First-principles data

PET-OMat-S (machine-learned potential) run on tetragonal AgO (P4_2/mmc), (001) in-plane biaxial strain of -0.75% finished: volume = 15.0 Å³/atom; vs observed: unstrained AgO (C2/c): volume 13.33 Å³/atom (diffraction)
SevenNet-l3i5 (machine-learned potential) run on SnZrO3 (P4mm) finished: lowest optical phonon at the zone centre (negative if imaginary) = -121.9 cm⁻¹
PET-OMat-S (machine-learned potential) run on monoclinic Ni2Pt2GeSi3 (Pm), under uniaxial strain of +2% in the [100] direction finished: energy relative to the unstrained cell = 1.816 meV/atom, uniaxial stress, positive in tension = 2.142 GPa
B3LYP run on monoclinic Al3Y2Sc3N8 (Cm) finished: calculated smallest direct gap = 2.800 eV
PBE run on orthorhombic TaScO4 (Cmmm) finished: energy of formation = -3.13 eV/atom
PBEsol run on BaLaFeTiO6 (F-43m) (remark: doubtful) finished: energy of formation = -2.83 eV/atom
HSE06+D3(BJ) run on As2Se3, ultrathin sheet, uniaxial Δa/a0 = +2.4%, with a the shortest lattice vector finished: calculated band gap = 1.10 eV
LDA run on diamond cubic Si (Fd-3m) finished: bulk modulus = 96 GPa; vs observed: bulk modulus 97.7 GPa
MACE-MPA-0 (machine-learned potential) run on AgBP2S6, sheet, -0.75% biaxial strain in its plane finished: energy relative to the unstrained cell = 0.805 meV/atom, mean in-plane stress, positive in tension = -0.523 N/m
PET-MAD-S 1.6 (machine-learned potential) run on monoclinic GeSiO4 (P2_1), (001) in-plane biaxial strain of +0.75% finished: volume = 14.7 Å³/atom
optB88-vdW run on monoclinic Mo2WTiSe6Te2 (Cm), (100) in-plane biaxial strain of -1% finished: density of states within about 0.4 eV of the Fermi level = 0.364 states/eV per atom
EAM (force field) run on trigonal NiCoMo (P3m1) finished: lowest optical phonon at the zone centre (negative if imaginary) = 71.87 cm⁻¹
PBE run on cubic Co4ZnMnS8 (F-43m) (remark: doubtful: the gap is so narrow that the bands may be inverted) finished: mean electron mass = 0.57 m_e
PBE run on cubic Al3ScN4 (P-43m) finished: static permittivity = 10.1; vs observed: Al0.75Sc0.25N (wurtzite, P63mc): static permittivity 12.5 (film, along c, impedance spectroscopy)
PBE run on rock-salt TiN, (110) biaxial strain, ε∥ = +2%, ε⊥ = 0 finished: density of states within about 0.2 eV of the Fermi level = 0.452 states/eV per atom, mean Fermi velocity = 6.643 10⁵ m/s, energy relative to the unstrained cell = 14.95 meV/atom, mean in-plane stress, positive in tension = 12.16 GPa
PBE0 run on sulvanite-type TaCu3Se4, under uniaxial strain of +2.4% in the [111] direction finished: calculated band gap = 3.24 eV; vs observed: unstrained TaCu3Se4 (P-43m): optical gap 2.35 eV (at an unstated temperature, by optical absorption)
rev-vdW-DF2 run on tetragonal Hg2ClI (I4mm), under uniaxial strain of +3% in the [110] direction (remark: without LO-TO splitting) finished: top optical phonon = 235 cm-1
PET-OMat-S (machine-learned potential) run on Pd2GeSi (Pmn21) finished: volume = 15.8 Å³/atom
PBEsol run on Li4NCl (R-3m) finished: volume = 12.3 Å³/atom
PET-OMat-S (machine-learned potential) run on rhombohedral Ni2OS (R-3m) finished: volume = 12.4 Å³/atom
PET-OMAD-S (machine-learned potential) run on rhombohedral AlInAsSb (R3m), shear strain of +4.5% between the [0001] and [11-20] directions finished: energy relative to the unstrained cell = 3.848 meV/atom, shear stress = 0.958 GPa
PBE run on monoclinic WZrGe2Si2 (C2) finished: calculated band gap = 0.00 eV
vdW-DF2 run on FeAs (P63/mmc) (remark: doubtful) finished: volume = 17.4 Å³/atom; vs observed: FeAs (Pnma): volume 13.81 Å³/atom (diffraction)
LDA run on orthorhombic Nb3TaN4 (Pmm2) finished: density of states within about 0.2 eV of the Fermi level = 0.206 states/eV per atom
PET-OMat-S (machine-learned potential) run on hexagonal Bi3AlSc2 (P-6m2) (remark: doubtful: it relaxed to a cell whose proportions differ from the given one's by over 8%) finished: elastic constant C11 = 52.10 GPa, elastic constant C12 = 38.59 GPa, elastic constant C13 = 46.05 GPa, elastic constant C33 = 59.33 GPa, elastic constant C44 = -16.67 GPa
PBE run on PbSnSSe (Pmm2) finished: bulk modulus = 40 GPa
PBEsol run on monoclinic CuCoTe4 (P2_1/c) finished: volume = 21.4 Å³/atom
PBEsol run on monoclinic Ta6CN5 (P2/m) finished: density of states within about 0.4 eV of the Fermi level = 0.366 states/eV per atom
rev-vdW-DF2 run on hexagonal ReWTe4 (P-6m2) (remark: without LO-TO splitting) finished: top optical phonon = 231 cm-1
PBE run on rhombohedral ZnPbSeTe (R3m) finished: energy of formation = -0.40 eV/atom
MACE-MPA-0 (machine-learned potential) run on CdSnCl6, sheet finished: lowest optical phonon at the zone centre (negative if imaginary) = 46.22 cm⁻¹
PBE run on orthorhombic MoW (Cmmm), (010) in-plane biaxial strain of +1% finished: lattice constant a = 3.202 Å, lattice constant b = 4.452 Å, lattice constant c = 4.537 Å, density = 14.37 g/cm³, mean distance to the nearest neighbour = 2.742 Å, shortest distance from W to its first shell of neighbours = 2.742 Å